Calculated properties

Cs2RbInBiAs(141) slab (space group #46) by r2SCAN+rVV10 → surface energy 0.28 J/m2
TiMoN2 (space group #166) by DFT-r2SCAN → volume 9.7 Å³/atom
tolovkite (IrSbS), wavelength: 405, thickness: 500, diameter: 20, bias: 1.2, gap: HSE06, bands: semilocal by a photodiode's simulation (drift-diffusion, with HSE06's gap and AMSET on r2SCAN's bands) → photodiode bandwidth 23.42 GHz, quantum efficiency at 405 nm 100 %, bandwidth-efficiency product 23.42 GHz, saturation current density 5847.5 A/cm²
NiAlO2 (space group #12) by DFT-r2SCAN → volume 9.8 Å³/atom
Al3Ge2Sb2 (space group #146) by DFT-r2SCAN → energy of formation -0.06 eV/atom
CuBe7Al (space group #109) by DFT-r2SCAN → density 3.13 g/cm³, energy above competing phases 32 meV/atom, cohesive energy 3.82 eV/atom, states at Fermi level 0.11 per eV per atom
Bi2OF4 (space group R-3m) by the Bethe-Salpeter equation for an X-ray absorption spectrum (on r2SCAN's bands) → cross-section at the first peak of the O K edge by the Bethe-Salpeter equation 3.36 Mb
scheelite DyVO4 by DFT-r2SCAN → volume 11.8 Å³/atom; vs observed: DyVO4 (I41/amd): volume = 13.42 Å³/atom (diffraction)
CuHg3O4 (space group #15) by r2SCAN+U → density 9.75 g/cm³, energy above competing phases 38 meV/atom
YAcO3 (space group #62) by DFT-r2SCAN → calculated band gap 5.03 eV
V2Mo2O11 (space group P1) by r2SCAN+U → static permittivity 35.5
ThZr6Ni7In3PbBi3 (space group #146) by DFT-r2SCAN → net moment 0.00 μB/atom
BeAl2HfN4 (space group #7) by r2SCAN, of the electrons alone, at long wavelengths → birefringence 0.066, refractive index 2.251
Zn2SnON2(103) slab (space group #119) by DFT-r2SCAN (remark: may be polar) → surface energy 1.83 J/m2
Cu3Se4 (space group P-3m1) by r2SCAN+rVV10, for the best-conducting or the mean polarisation (remark: above a zero of ε1 at 3.04 eV that is too damped to count) → energy of the lowest plasmon for the best-conducting or the mean polarisation 18.17 eV
CdAu2SnS4 (space group #12) by DFT-r2SCAN → energy of formation -0.40 eV/atom
Mg5WC4 (space group Pmmn), (201) surface by DFT-r2SCAN → surface energy 1.54 J/m2
Ag2Se (space group #214) by DFT-HSE06 → calculated band gap 0.57 eV; vs observed: Ag2Se (P212121): band gap = 0.07 eV (approximate)
HfO2 (space group P42/mnm), temperature: 300, grain: 20 by Boltzmann equation in PET-MAD, on a structure that the potential relaxed and DFT didn't → mean lattice thermal conductivity in grains of 20 nm at 300 K by the Boltzmann equation in a learned potential 9.03 W/(m K)
Na2W2O7 (space group #5) by r2SCANh (remark: without LO-TO splitting) → top optical phonon 911 cm-1
PbSe4(001) slab (space group #4) by r2SCAN+rVV10 → surface energy 0.18 J/m2
Nd2BiO2(105) slab (space group #139) by DFT-PBEsol → surface energy 0.95 J/m2
CaDy14ZrSe6S18 (space group #5) by DFT-HSE06 (remark: 4f levels left out) → calculated band gap 1.09 eV
Cu3TaTe4 (space group P-43m), temperature: 600, bands: hse06, carriers: holes, doping: 19 by phonons at Γ and the response to a field (r2SCAN) → static permittivity, as AMSET was given it 8.8, polar phonon's effective energy 17 meV